Simulation summary

NbReMo2Se8 (Pmm2), +3% biaxial strain in the (010) plane / r2SCAN / electronic density of states near the Fermi level (within about 0.4 eV): 0.395 states/eV per atom
tetragonal ZrS (zirconium monosulfide) (P4/nmm, #129) / vdW-DF3-opt1 / electronic density of states near the Fermi level (within about 0.4 eV): 0.608 states/eV per atom
W3Pt (P2/m) / r2SCAN / electronic density of states near the Fermi level (within about 0.4 eV): 0.699 states/eV per atom / highest Gamma-point phonon wavenumber of the calculated cell: 193.5 cm-1
monoclinic Hf1 N2 Y2 (C2/m, #12) / rVV10 / electronic density of states near the Fermi level (within about 0.4 eV): 0.627 states/eV per atom / highest Gamma-point phonon wavenumber of the calculated cell: 469.8 cm-1
orthorhombic O8 Ru3 V1 (Immm, #71) / vdW-DF / electronic density of states near the Fermi level (within about 0.4 eV): 0.569 states/eV per atom
Si3Ge2C (Imm2) / PBEsol / electronic density of states near the Fermi level (within about 0.4 eV): 0.104 states/eV per atom / highest Gamma-point phonon wavenumber of the calculated cell: 742.6 cm-1 / energy relative to the composition-weighted average of Si$_5$C and Ge$_5$C in their Imm2 forms: -45.48 meV atom⁻¹
RuTi (R-3m) / r2SCAN / electronic density of states near the Fermi level (within about 0.4 eV): 0.247 states/eV per atom / VRH shear modulus G: 116.7 GPa / E$_{VRH}$: 299.7 GPa / elastic stiffness c11: 378.2 GPa / elastic stiffness c12: 144.1 GPa / elastic stiffness c13: 169.8 GPa
Ru2Ni3 (C2/m) / LDA (VWN) / electronic density of states near the Fermi level (within about 0.4 eV): 1.545 states/eV per atom / spin polarisation of the electronic states near the Fermi level: -16.12 % / maximum local spin moment: 0.408 μB
rhombohedral Pd2 Pt1 Se6 (R-3, #148) / BEEF-vdW / electronic density of states near the Fermi level (within about 0.4 eV): 0.400 states/eV per atom / highest Gamma-point phonon wavenumber of the calculated cell: 214.3 cm-1
orthorhombic Pt2 Rh2 Ti1 V3 (Fmmm, #69) / GAM / electronic density of states near the Fermi level (within about 0.4 eV): 1.093 states/eV per atom / energy relative to the composition-weighted average of V$_2$RhPt and Ti$_2$RhPt in their P4/mmm forms: 15.41 meV atom⁻¹
Fe2As2O7 (C2/m), on the lattice of Fe2P2O7 / PBEsol / electronic density of states near the Fermi level (within about 0.4 eV): 0.539 states/eV per atom / spin polarisation of the electronic states near the Fermi level: -98.17 % / maximum local spin moment: 3.432 μB
NdIr2 (Fd-3m) / LDA+U / electronic density of states near the Fermi level (within about 0.4 eV): 1.345 states/eV per atom / spin polarisation of the electronic states near the Fermi level: 48.57 % / maximum local spin moment: 3.536 μB
Nb8NiRu3 (C2/m) / r2SCAN+rVV10 / electronic density of states near the Fermi level (within about 0.4 eV): 0.918 states/eV per atom
monoclinic Ge5 Pb2 Si1 (Cm, #8) / PBEsol / electronic density of states near the Fermi level (within about 0.4 eV): 0.175 states/eV per atom / VRH shear modulus G: 26.91 GPa / E$_{VRH}$: 69.05 GPa / highest Gamma-point phonon wavenumber of the calculated cell: 349.9 cm-1 / energy relative to the composition-weighted average of PbSi$_3$ and PbGe$_3$ in their C2/m forms: 5.734 meV atom⁻¹ / polycrystalline Poisson's ratio ν (Hill average): 0.283
orthorhombic Eu1 In1 La1 Zn1 (Imm2, #44) / PBEsol / electronic density of states near the Fermi level (within about 0.4 eV): 1.922 states/eV per atom / spin polarisation of the electronic states near the Fermi level: 63.60 % / highest Gamma-point phonon wavenumber of the calculated cell: 124.3 cm-1 / maximum local spin moment: 6.871 μB
orthorhombic Au6 Ga1 Si1 Sr4 (Fmm2, #42) / HSE12s+SOC / electronic density of states near the Fermi level (within about 0.4 eV): 0.386 states/eV per atom
Ta3NbTe8 (R-3m) / rVV10 / electronic density of states near the Fermi level (within about 0.4 eV): 0.619 states/eV per atom / VRH shear modulus G: 19.74 GPa / E$_{VRH}$: 49.80 GPa / elastic stiffness c11: 87.44 GPa / elastic stiffness c12: 19.53 GPa / elastic stiffness c13: 14.66 GPa
orthorhombic GeSe (germanium(II) selenide) (Cmc2$_1$, #36) / r2SCAN+D3(BJ) / electronic density of states near the Fermi level (within about 0.4 eV): 0.082 states/eV per atom / highest Gamma-point phonon wavenumber of the calculated cell: 324.5 cm-1
cubic Ga4 Mn1 (Im-3m, #229), -1% biaxial strain parallel to (001) / OFR2 / electronic density of states near the Fermi level (within about 0.4 eV): 0.303 states/eV per atom / maximum local spin moment: 1.377 μB [measured: unstrained Ga4 Mn1 (cubic PtHg4 type, Im-3m): ordered moment 0.8 μB (for Mn, 1.5 K, neutron powder diffraction)]
monoclinic Cd7 Se2 Te5 (C2/m, #12) / AM05 / electronic density of states near the Fermi level (within about 0.4 eV): 0.302 states/eV per atom
monoclinic Mo1 Re1 S5 Te1 W1 (Cm, #8) / rev-vdW-DF2 / electronic density of states near the Fermi level (within about 0.4 eV): 0.340 states/eV per atom
HfZrTi8Mn2 (P-1) / SCAN+rVV10 / electronic density of states near the Fermi level (within about 0.4 eV): 0.877 states/eV per atom
orthorhombic Ba1 N3 V1 (Cmcm, #63) / LDA / electronic density of states near the Fermi level (within about 0.4 eV): 0.224 states/eV per atom
orthorhombic Ca4 Ge1 Si3 Zn4 (Imm2, #44) / PBEsol / electronic density of states near the Fermi level (within about 0.4 eV): 0.266 states/eV per atom / VRH shear modulus G: 45.02 GPa / E$_{VRH}$: 107.3 GPa / highest Gamma-point phonon wavenumber of the calculated cell: 331.4 cm-1 / energy relative to the composition-weighted average of CaZnSi and CaZnGe in their P63/mmc forms: 0.322 meV atom⁻¹ / polycrystalline Poisson's ratio ν (Hill average): 0.192